First-principles data

Formula	Space group	Method	Remark	Result	lab value
CoGaAl	Cmcm	r2SCAN meta-GGA	-	max. atomic moment 0.63 μ_B; volume magnetization μ0M 0.00 T; Fermi-level spin polarization magnitude 0.00 %; E(lowest non-FM order) − E(FM) -11 meV per magnetic atom	-
Al2RuVO6	P-1	r2SCAN+U	the magnetic order is undecided	max. atomic moment 1.54 μ_B; volume magnetization μ0M 0.00 T	-
CoSbO2(PO4)	P1	r2SCAN+U+rVV10	-	max. atomic moment 2.56 μ_B; volume magnetization μ0M 0.00 T; E(lowest non-FM order) − E(FM) -0.8 meV per magnetic atom	-
β-manganese dioxide	-	r2SCAN+U	-	max. atomic moment 2.52 μ_B; volume magnetization μ0M 0.00 T; E(lowest non-FM order) − E(FM) -31.3 meV per magnetic atom	ordered moment = 2.34 μB (for Mn)
CuAl3O6	Pc	r2SCAN meta-GGA	-	max. atomic moment 0.96 μ_B; volume magnetization μ0M 0.00 T; E(lowest non-FM order) − E(FM) -30 meV per magnetic atom	-
SrCo3O6	C2	r2SCAN+U	-	max. atomic moment 1.04 μ_B; volume magnetization μ0M 0.00 T; E(lowest non-FM order) − E(FM) -4.4 meV per magnetic atom	-
CrMn7BeAl3B8	Pmm2	r2SCAN meta-GGA	-	max. atomic moment 2.46 μ_B; volume magnetization μ0M 0.00 T; Fermi-level spin polarization magnitude 0.00 %	-
Li2GeIrO6	P2/c	r2SCAN meta-GGA	-	max. atomic moment 0.87 μ_B; volume magnetization μ0M 0.00 T; E(lowest non-FM order) − E(FM) -152 meV per magnetic atom	-
Li2FeSnO4	I-4m2	r2SCAN+U	-	max. atomic moment 3.44 μ_B; volume magnetization μ0M 0.00 T; E(lowest non-FM order) − E(FM) -39.6 meV per magnetic atom	-
Mg11Ni2Mn7Ge10O40	R-3m	r2SCAN meta-GGA	-	max. atomic moment 4.13 μ_B; volume magnetization μ0M 0.00 T; E(lowest non-FM order) − E(FM) -50 meV per magnetic atom	-
Mn3B2	Cmmm	r2SCAN meta-GGA	-	max. atomic moment 3.17 μ_B; volume magnetization μ0M 0.00 T; Fermi-level spin polarization magnitude 0.00 %; E(lowest non-FM order) − E(FM) -65 meV per magnetic atom	-
VTcO4	I41md	r2SCAN+U	the magnetic order is undecided	max. atomic moment 1.59 μ_B; volume magnetization μ0M 0.74 T; Fermi-level spin polarization magnitude 100 %; E(lowest non-FM order) − E(FM) 0.0 meV per magnetic atom	-
ZrV6O8	I-42m	r2SCAN+U	-	max. atomic moment 2.20 μ_B; volume magnetization μ0M 0.00 T; E(lowest non-FM order) − E(FM) -246 meV per magnetic atom	-
CsFeO2	P4_2/ncm	r2SCAN+U	-	max. atomic moment 3.72 μ_B; volume magnetization μ0M 0.00 T; E(lowest non-FM order) − E(FM) -301 meV per magnetic atom	CsFeO2 (Pbca): ordered moment = 3.9 μB (for Fe, neutron powder diffraction)
InTi4O4	C2/m	r2SCAN meta-GGA	the magnetic order is undecided	max. atomic moment 0.09 μ_B; volume magnetization μ0M 0.01 T; Fermi-level spin polarization magnitude 24 %; E(lowest non-FM order) − E(FM) 0.7 meV per magnetic atom	-
CrGe3	Pmma	r2SCAN meta-GGA	-	max. atomic moment 2.96 μ_B; volume magnetization μ0M 0.00 T; Fermi-level spin polarization magnitude 0.00 %	-